Simulation summary

## Rh3Bi2 (space group C2/m)
r2SCAN+rVV10 results
calculated band gap: 0.00 eV

## Rb2HgCd2Te4(011) (space group Ibam)
r2SCAN+rVV10 results
surface energy per unit area: 0.30 J/m2

## Cs2HgSnTe4 (space group I-42m)
r2SCAN+rVV10 results
calculated band gap: 0.89 eV

## Ag6As4O13F (space group Cm)
r2SCAN results
remark: the magnetic order is undecided
magnetic moment per atom: 0.04 Bohr magnetons per atom

## KInTe2(100) (space group I4/mcm)
r2SCAN results
VBM depth below vacuum: 5.62 eV

## famatinite Cu3SbS4 (space group I-42m)
r2SCAN results
calculated density: 4.72 g/cm³
formation energy with respect to competing phases: 15 meV/atom
cohesive energy per atom: 3.57 eV per atom
observed: density = 4.687 g/cm³ (famatinite, 299 K, X-ray density)

## Zr3Ni6Si2 (space group Im-3m)
r2SCAN results
remark: the magnetic order is undecided
magnetic moment per atom: 0.08 Bohr magnetons per atom

## Sr3Mg3Sb4 (space group I-43d)
HSE06 results
calculated band gap: 1.36 eV

## Ti5Mo3 (space group Pmm2)
r2SCAN results
calculated density: 6.69 g/cm³
formation energy with respect to competing phases: 60 meV/atom
cohesive energy per atom: 5.07 eV per atom
D(E_F): 1.42 per eV per atom

## CsKSn2O3 (space group R-3m)
r2SCAN+rVV10 results
shear modulus: 19 GPa
elastic modulus (E): 49 GPa

## LaSb3S6 (space group P21/c)
HSEsol results
E_form: -0.82 eV per atom

## LiBeAl3Si33C36 (space group Cm)
r2SCAN results
optical dielectric constant calculated with r2SCAN: 6.68

## MnFe2Sb2(PO4)5(SO4) (space group P1)
r2SCAN+U results
average volume per atom: 12.7 A^3/atom

## AgGaSi3H2Br3 (space group C2/m)
derived from a search for surface states (r2SCAN) results
fraction of the bulk semilocal band gap retained at the surface: 100 %

## HfNbC2 (space group R-3m), (10-14) surface
r2SCAN results
work function: 3.57 eV

## Pt5Si4 (space group P-3m1)
r2SCAN results
average volume per atom: 16.1 A^3/atom

## Pr2ScNbO7 (space group Imma)
r2SCAN results
E_form: -3.54 eV per atom

## Ni2Cu49Ge6 (space group R-3)
r2SCAN results
calculated band gap: 0.00 eV

## chalcopyrite copper gallium ditelluride
r2SCAN+rVV10 results
magnetic moment per atom: 0.00 Bohr magnetons per atom

## CsYIr4Ge4 (space group P4/mmm)
r2SCAN+rVV10 results
calculated density: 10.17 g/cm³
formation energy with respect to competing phases: 27 meV/atom
cohesive energy per atom: 5.74 eV per atom
D(E_F): 0.38 per eV per atom

## orthorhombic zinc silicon nitride (space group Pna21), zinc-site gallium
a hydrogen-like model (on r2SCAN+rVV10's band mass) results
remark: a hydrogen-like estimate
HSE06 donor transition level of the dopant below the conduction-band minimum: 0.06 eV
HSE06 energy separation between the deepest defect level and the nearest band edge: 0.06 eV

## Ga2Cr11S16 (space group C2/m)
r2SCAN results
calculated density: 3.91 g/cm³
formation energy with respect to competing phases: 49 meV/atom
cohesive energy per atom: 4.08 eV per atom
D(E_F): 0.26 per eV per atom

## Ti2TaO2N(11-21) (space group P3121)
r2SCAN results
surface energy per unit area: 2.29 J/m2

## TlMgB5O10(10-1) (space group P21/c), on: anion
r2SCAN results
E_ads(H) on an anion: -1.89 eV

## Pt2Ga (space group Fm-3m)
r2SCAN results
calculated density: 15.51 g/cm³
formation energy with respect to competing phases: 14 meV/atom
cohesive energy per atom: 5.28 eV per atom
D(E_F): 0.34 per eV per atom

## BiMg4Se2I (space group I-4), magnesium-site lithium
r2SCAN, against HSE06's band edges results
donor ionisation energy (E_C − E_D): 1.85 eV
acceptor charge transition level referenced to the VBM: 0.95 eV
ionization energy of the deepest defect level, measured from the nearer band edge: 0.95 eV
acceptor-related emission peak energy: 0.43 eV
classical capture barrier: 0.08 eV

## SrZr2CN2 (space group P-3m1), pH: 1
a Pourbaix diagram (r2SCAN, with tabulated energies of ions and oxides) results
Pourbaix decomposition energy at pH 1 and 0.3 V: 2.47 eV per atom
fraction of non-O, non-H atoms dissolved or released as gas at pH 1 and 0.3 V: 67 %
Pilling–Bedworth ratio for the O-containing solids formed at pH 1 and 0.3 V: 0.8

## α-diboron trioxide
r2SCAN results
calculated density: 2.53 g/cm³
formation energy with respect to competing phases: -1553 meV/atom
cohesive energy per atom: 6.72 eV per atom
observed: density = 2.56 g/cm³ (B2O3-I (hexagonal)), cohesive energy = 6.4718 eV per atom (hexagonal, 0 K)

## LaY5W4Sb2O24 (space group P2)
PBEsol results
E_form: -2.76 eV per atom

## Rb2HfGeO5 (space group Cmcm)
r2SCAN results
B_0: 117 GPa

## K2(HCO3)F·H2O (space group P21/m)
r2SCAN+rVV10 results
magnetic moment per atom: 0.00 Bohr magnetons per atom

## Sc2Ga4O9 (space group P63/mcm)
r2SCAN results
magnetic moment per atom: 0.00 Bohr magnetons per atom